First-principles data

| Crystal | Symmetry | Case | Functional | Remark | Result | experiment |
|---|---|---|---|---|---|---|
| SrBi2O4 | C2/m | -2% uniaxial strain along [001] | RS-DDH+SOC | - | calculated band gap 4.04 eV | - |
| Ga2SbSe4 | I4/m | - | DFT-LDA | - | density of states within about 0.4 eV of the Fermi level 0.387 states/eV per atom | - |
| In2Al3N5 | I-4m2 | - | DFT-LDA | - | formation energy -1.08 eV per atom | - |
| CoO6V2 | C2/m | - | DFT (PBEsol) | - | largest spin moment on one atom 2.362 μB | ordered moment = 4.77 μB (for Co, including a large orbital part, at 4 K, by neutron diffraction, on a powder) |
| Cl6KRb2Tl | R-3 | - | HISS | - | calculated band gap 4.48 eV | - |
| Ca2FN2 | C2/c | - | PET-MAD-S 1.6 (machine-learned potential) | - | shear modulus (Hill average) 36.42 GPa; Young's modulus (Hill average) 92.61 GPa; Poisson's ratio (Hill average) 0.271; longitudinal speed of sound in a polycrystal 6.365 km/s; transverse speed of sound in a polycrystal 3.566 km/s; elastic Debye temperature 481.9 K | - |
| AlLaSSe | Pm | - | mTASK | - | electron effective mass 0.50 electron masses | - |
| Nb3W2Al | P4/mmm | - | DFT (PBEsol) | - | density of states within about 0.2 eV of the Fermi level 0.593 states/eV per atom; shear modulus (Hill average) 85.27 GPa; Young's modulus (Hill average) 224.9 GPa; elastic constant C11 341.6 GPa; elastic constant C12 155.4 GPa; elastic constant C13 142.7 GPa | - |
| In3NAsSb | P3m1 | - | optB86b-vdW | doubtful: it includes the strain energy of another functional's geometry | formation energy 0.17 eV per atom | - |
| CGaMn2 | P63/mmc | constrained to the Mo2GaC lattice | DFT (PBEsol) | - | magnetic moment 1.13 μB per atom | - |
| RbTaF6 | Fm-3m | +1% uniaxial strain along [111] | DFT (PBEsol) | doubtful: two programs disagree under PBEsol | lowest optical phonon at the zone centre (negative if imaginary) 19.01 cm⁻¹ | - |
| HfPd2Pt | P4/mmm | - | vdW-DF2 | - | lowest optical phonon at the zone centre (negative if imaginary) 82.07 cm⁻¹ | - |
| AgAl6Ba | P4/mmm | - | r2SCAN+SOC | - | volume 21.5 Å³ per atom | - |
| MnCo2Ge | Fm-3m | -1.5% biaxial strain in the (001) plane | PBEsol+DMFT | - | calculated band gap 0.00 eV | unstrained MnCo2Ge (L21 Heusler, Fm-3m): band gap = 0 eV (metallic, no gap) |
| WC-type NTa | - | under biaxial strain of -0.75% in the (10-10) plane | DFT (PBEsol) | - | lowest optical phonon at the zone centre (negative if imaginary) 537.9 cm⁻¹ | - |
| hexagonal diamond Si | P63/mmc | +0.75% biaxial strain in the (0001) plane | CAM-B3LYP | - | calculated band gap 3.74 eV | unstrained Si (4-layer polytype, P63/mmc): band gap = 1.2 eV (optical transmission) |